face-centered cubic metallic lead was studied in SCAN, where its average volume per atom equals 31 Å3/atom. Experiment gives it a volume of 30.33 Å³/atom (diffraction).

Within PBE+D3, 3R-indium monoselenide is found to have a lattice parameter a of 4.036 Å and a c of 24.909 Å. When it is measured, a = 4.015 Å (rhombohedral).

zinc-blende indium(III) arsenide (#216) was studied in r²SCAN, where its shear modulus (isotropic average) equals 28.8 GPa, its isotropic Young's modulus equals 73.9 GPa, its polycrystalline Poisson's ratio ν equals 0.285, its C11 equals 82.3 GPa, its C12 equals 45.0 GPa and its C13 equals 45.0 GPa. As measured, InAs (F-43m) has a shear modulus of 29.5 GPa (isotropic average of measured elastic constants), a Young's modulus of 76 GPa (polycrystal), a Poisson's ratio of 0.28 (polycrystal), a C11 of 83.29 GPa (zinc blende, 300 K) and a C12 of 45.3 GPa (cubic ZnS structure).

Within HSE, La₄Cu₆MnS₁₀ (#2) is found to have a lattice parameter a of 6.645 Å, a unit cell dimension b of 7.309 Å, a c of 8.803 Å, an α of 83.51 °, a unit-cell angle β of 74.54 ° and an angle between the a and b axes of 89.93 °.

Within revPBE+D3, magnesium aluminum oxide spinel is found to have a B_0 of 188 GPa. As measured, MgAl2O4 (Fd-3m) has a bulk modulus of 197.9 GPa (spinel, 298 K, adiabatic, from single-crystal constants).

Within HSEsol, grossite (CA2) is found to have a calculated E_g of 5.9 eV.

Na₂SiO₃ (sodium metasilicate) (#36) (with r2SCAN cell and atomic positions) was studied in RPA, where its formation energy equals -2.6 eV/atom. Measurements on it find a formation enthalpy of -360 kcal/mol (298 K).

Within AM05, spinel mercury chromium selenide is found to have a total magnetic moment per atom of 0.9 μB per atom. Experiment gives it a saturation moment per atom of 0.8 μB (spinel).

Within B3LYP, Hg₃AsS₄Br (#186) (remark: it relaxed far from the starting structure) is found to have a lattice parameter a of 7.640 Å and a c of 11.071 Å. Experimentally, it has a = 7.437, c = 9.347 Å (single crystal, 293 K, single-crystal X-ray diffraction).

Within HSE, Cs₂CuCl₄ (cesium tetrachlorocuprate(II)) (#62) is found to have a formation energy of -1.6 eV/atom.

spinel ZnCr₂Se₄ was studied in revTPSS, where its local spin moment on Cr equals 2.80 μB. When it is measured, the ordered moment is 3 μB (for Cr, 4.2 K).

Cs₄Ge(P₂Se₆)₂ (#29) was studied in PBE0 (remark: it relaxed far from the starting structure), where its calculated E_g equals 3.2 eV. When Cs4Ge(P2Se6)2 (orthorhombic) is measured, the band gap is 2.0 eV.